Cu1 In4 O7 (C2/m) by DFT (r2SCAN) → volume 13.6 Å³ per atom
Mo2 Se8 Sn1 (P-3m1) by rev-vdW-DF2 → volume 29.3 Å³ per atom
chalcopyrite ZnGeP2, +3% axial strain in the [110] direction by hybrid DFT (HSE06) → volume 20.4 Å³ per atom; vs measured: unstrained ZnGeP2 (I-42d): volume 20.05 Å³/atom (diffraction)
Pt3 V2 (Immm), at 6 gigapascals by BEEF-vdW → volume 14.4 Å³ per atom
O1 Ti6 (P-31m), -3.6% biaxial strain parallel to (11-20) by DFT (PBEsol) → volume 14.2 Å³ per atom; vs measured: unstrained O1 Ti6 (P-31m): volume 15.43 Å³/atom (diffraction)
simple cubic P by HSE06+D3(BJ) → volume 13.4 Å³ per atom; vs measured: P (Cmce): volume 19.03 Å³/atom (293 K, diffraction)
Ag3 Bi2 Cu3 Sn2 (Pm) by DFT (PBEsol) → volume 19.5 Å³ per atom
Mo2 Se6 W1 (P-6m2) by r2SCAN+rVV10 → volume 21.3 Å³ per atom
XeC2O4F2 (C2/m), -3% biaxial strain in the (100) plane by HSE06+D3(BJ) → volume 17.6 Å³ per atom
Ca1 S3 Sn1 (Pm-3m), at 12 gigapascals by DFT-LDA → volume 20.9 Å³ per atom
Pd8 Ta1 (I4/mmm) by EAM (force field) → volume 15.1 Å³ per atom
Ta2Nb2CN3 (Cm), -2% uniaxial strain along [100] by DFT (PBEsol) → volume 10.4 Å³ per atom
Ba2 Cr1 O6 U1 (Fm-3m) by PET-OMat-S (machine-learned potential) → volume 14.9 Å³ per atom
UAs (Pm-3m) by SevenNet-l3i5 (machine-learned potential) → volume 21.6 Å³ per atom; vs measured: UAs (Fm-3m): volume 23.96 Å³/atom (diffraction)
Al7 Co1 Mo1 W2 (Cm) by HISS → volume 14.3 Å³ per atom
ordered Zn0.5Cd0.5Se2 (P21/c) by hybrid DFT (HSE06) → volume 22.8 Å³ per atom
ordered Ba0.5Ca0.5Ta0.5Nb0.5O3 (F-43m), +2% axial strain in the [001] direction by DFT (PBEsol) → volume 13.3 Å³ per atom
ordered Ta0.5Nb0.5Au3Zn2 (P4/mmm) by DFT (r2SCAN) → volume 16.3 Å³ per atom
Al5 Cu1 Ru4 (P4/mmm), -1.5% axial strain in the [100] direction by DFT (PBEsol) → volume 13.1 Å³ per atom
Pd2CoNiSb8 (P-1), -0.75% biaxial strain in the (001) plane by SevenNet-0 (machine-learned potential) → volume 22.1 Å³ per atom
Ni5 Pd1 Se2 Te6 (R3m), at 1.5 gigapascals by PET-OMat-S (machine-learned potential) → volume 21.1 Å³ per atom
Ag8 Cu1 In3 (P3m1) by MS-B86bl → volume 18.7 Å³ per atom
Ba1 Hf1 O6 V2 (P4/mmm) by DFT (r2SCAN) → volume 11.4 Å³ per atom
Co2Pd3Ni4 (C2/m) by PET-OMat-S (machine-learned potential) → volume 12.4 Å³ per atom